1. orthorhombic SrTiNb2N5 (Immm, #71): r2SCAN average volume per atom 13.1 Å3/atom
2. Ta2NbC3 (Immm): r2SCAN average volume per atom 11.2 Å3/atom
3. hexagonal Mn2Co4Ga (P63/mmc, #194): r2SCAN average volume per atom 12.1 Å3/atom
4. monoclinic Y2Mg2RhIr4Zn3 (Pm, #6): r2SCAN average volume per atom 16.8 Å3/atom
5. monoclinic Lu2Zn2O5 (C2/m, #12): r2SCAN average volume per atom 13.1 Å3/atom
6. Z-phase CrNbN: r2SCAN average volume per atom 11.3 Å3/atom [experimental value: volume = 11.36 Å³/atom (diffraction)]
7. Pt3InAs5 (Pca21): r²SCAN+rVV10 average volume per atom 18.5 Å3/atom
8. triclinic WSe5 (P-1, #2): r²SCAN+rVV10 average volume per atom 26.8 Å3/atom
9. tetragonal V4Si (I4/m, #87): r2SCAN average volume per atom 13.1 Å3/atom
10. Cu2HfO5 (P1): r2SCAN average volume per atom 11.8 Å3/atom
11. hexagonal Cd3BeCr8S16 (P63mc, #186): r2SCAN average volume per atom 18.7 Å3/atom
12. cubic ScZrFe4 (F-43m, #216): r2SCAN average volume per atom 14.7 Å3/atom
13. monoclinic Ba3FeTiN4 (C2/m, #12): r2SCAN average volume per atom 20.4 Å3/atom
14. MnCuZnP2 (P21): r²SCAN+rVV10 average volume per atom 14.3 Å3/atom
15. NbAuSn2 (Amm2): r2SCAN average volume per atom 21.2 Å3/atom
16. monoclinic Ga2O (P21/c, #14): r2SCAN average volume per atom 16.9 Å3/atom
17. trigonal Li2Mg3VMo6N12 (P-31m, #162): r2SCAN average volume per atom 9.4 Å3/atom
18. trigonal CoWBO6 (P321, #150): r²SCAN+U average volume per atom 10.2 Å3/atom
19. monoclinic BiGaO2 (P21, #4): r²SCAN+rVV10 average volume per atom 15.3 Å3/atom
20. rhombohedral Ga5Ge2Bi (R-3m, #166): r2SCAN average volume per atom 25.4 Å3/atom
21. Ba2La2MgIr2O12 (R-3): r2SCAN average volume per atom 13.3 Å3/atom
22. Sr2NiSi (R3m): r²SCAN+rVV10 average volume per atom 30.0 Å3/atom
23. tetragonal Cr2GaGe (I4/mcm, #140): r2SCAN average volume per atom 15.3 Å3/atom
24. Na19Sm13Bi8O40 (P1): r²SCAN+rVV10 average volume per atom 14.9 Å3/atom
25. hexagonal Mo9Si (P63/mmc, #194): r2SCAN average volume per atom 15.8 Å3/atom
26. trigonal VSi2B2O8 (P-3, #147): r²SCAN+U average volume per atom 9.8 Å3/atom
27. tetragonal BeGeSb2 (I-42d, #122): r²SCAN+rVV10 average volume per atom 25.1 Å3/atom
28. rhombohedral NiIn2GeO6 (R3, #146): r²SCAN+U average volume per atom 11.0 Å3/atom
29. V2SiSe5 (P1): r²SCAN+rVV10 average volume per atom 23.3 Å3/atom
30. triclinic PtCu2P2 (P1, #1): r²SCAN+rVV10 average volume per atom 14.0 Å3/atom
31. orthorhombic MgCoSnS3 (Pnma, #62): r2SCAN average volume per atom 22.2 Å3/atom
32. triclinic BaCr2Te4 (P-1, #2): r2SCAN average volume per atom 31.9 Å3/atom